Computed values

According to MACE-MPA-0 (machine-learned potential), CoGe$_2$IrMn$_2$ (space group #187) (-2% (0001) biaxial strain) has a volume of 13.3 Å³ per atom.
According to DFT (r2SCAN), bcc Au has a volume of 17.7 Å³ per atom. Experimentally, Au (Fm-3m) has a volume of 16.96 Å³/atom (diffraction).
According to revPBE, NbN (space group Fm-3m) (remark: doubtful: the cell's symmetry or starting geometry may have kept it from a lower structure) has a volume of 10.9 Å³ per atom. Experimentally, it has a volume of 10.47 Å³/atom (diffraction).
At the DFT-PBEsol level, T2-Al$_2$C$_2$Mg (-1.2% (0001) biaxial strain) shows a volume of 11.2 Å³ per atom. Experiment gives unstrained Al2C2Mg (P-3m1) a volume of 11.49 Å³/atom (298 K, diffraction).
According to RPBE, GaIn$_2$N$_3$ (space group #156) has a volume of 15.0 Å³ per atom.
At the DFT-PBEsol level, alpha-cristobalite SiO2 (space group P41212) shows a volume of 14.8 Å³ per atom. Measurements on SiO2 (P41212) find a volume of 14.40 Å³/atom (338 K, diffraction).
According to GFN1-xTB (tight binding), rock-salt GaN (space group Fm-3m) has a volume of 11.0 Å³ per atom. Measurements on GaN (P63mc) find a volume of 11.52 Å³/atom (diffraction).
At the MACE-MPA-0 (machine-learned potential) level, Ga$_6$WZr (space group #12) (+2% (010) biaxial strain) shows a volume of 16.5 Å³ per atom.
At the DFT (r2SCAN) level, MgO$_2$Zn (space group #26) (uniaxially strained by +0.8% along [100]) shows a volume of 11.8 Å³ per atom.
At the DFT-PBEsol level, ILaO (space group #129) shows a volume of 26.0 Å³ per atom. Experimentally, it has a volume of 26.12 Å³/atom (diffraction).
According to DFT-PBE, NbO$_4$Sc (space group #65) (uniaxially strained by +0.75% along [100]) has a volume of 12.2 Å³ per atom.
According to DFT-PBE, Co$_2$Fe$_2$Ni$_3$Pt (space group #99) (uniaxially strained by -3% along [001]) has a volume of 11.7 Å³ per atom.
According to MACE-MPA-0 (machine-learned potential), LiO$_2$V (space group #141) (uniaxially strained by -1.2% along [110]) (remark: doubtful) has a volume of 9.6 Å³ per atom.
At the DFT (LDA) level, YPtMg (space group P-62m) shows a volume of 20.2 Å³ per atom.
According to DFT-PBE, Pb$_2$SSe (space group #166) has a volume of 28.7 Å³ per atom.
At the r2SCAN+SOC level, Li2BiNbO6 (space group P4/m) (at 8 GPa) shows a volume of 11.4 Å³ per atom.
At the RPBE level, Pt$_2$Si$_3$ (space group #194) (+2.4% (0001) biaxial strain) shows a volume of 17.0 Å³ per atom.
At the DFT (LDA) level, SnGeS2Te2 (space group Pm) shows a volume of 24.3 Å³ per atom.
According to DFT-PBE, 6H-CSi (space group #186) (initially P63mc) has a volume of 10.5 Å³ per atom. As measured, CSi (P63mc) has a volume of 10.36 Å³/atom (6-layer polytype, diffraction).
At the DFT-PBE level, Al$_6$Mn$_6$Y (space group #71) shows a volume of 14.6 Å³ per atom.
According to DFT-PBEsol, Y3Al5N8 (space group Cm) has a volume of 12.9 Å³ per atom.
According to PET-MAD-S 1.6 (machine-learned potential), Au$_2$InSb$_3$ (space group #44) has a volume of 28.0 Å³ per atom.
According to DFT (LDA), AsIn$_2$Sb (space group #115) has a volume of 30.6 Å³ per atom.
At the r2SCAN+rVV10 level, F$_6$Pb$_2$Zn (space group #139) (at 5 GPa) shows a volume of 12.8 Å³ per atom.
According to PET-OMat-S (machine-learned potential), Mo$_6$NiRu (space group #200) has a volume of 15.0 Å³ per atom.
At the GFN1-xTB (tight binding) level, AsGa$_2$P (space group #8) (uniaxially strained by +1% along [001]) shows a volume of 23.3 Å³ per atom.
At the DFT-PBEsol level, F$_4$LiSc (space group #166) (at 2.5 GPa) shows a volume of 10.7 Å³ per atom.
According to DFT (LDA), Mo$_3$S$_6$Te$_2$V (space group #6) (uniaxially strained by +0.8% along [100]) has a volume of 18.8 Å³ per atom.
At the DFT-PBE level, GeO$_8$Zr$_3$ (space group #71) shows a volume of 12.3 Å³ per atom. Experimentally, GeO8Zr3 (I-42m) has a volume of 10.91 Å³/atom (diffraction).
According to MACE-MPA-0 (machine-learned potential), O$_2$Sn (space group #227) has a volume of 30.0 Å³ per atom. Experiment gives O2Sn (P42/mnm) a volume of 11.91 Å³/atom (diffraction).
According to SevenNet-l3i5 (machine-learned potential), GeHf$_3$O$_8$ (space group #215) (+2% (111) biaxial strain) has a volume of 11.0 Å³ per atom.
According to DFT (r2SCAN), Cd$_3$SeTe$_2$ (space group #164) has a volume of 26.5 Å³ per atom.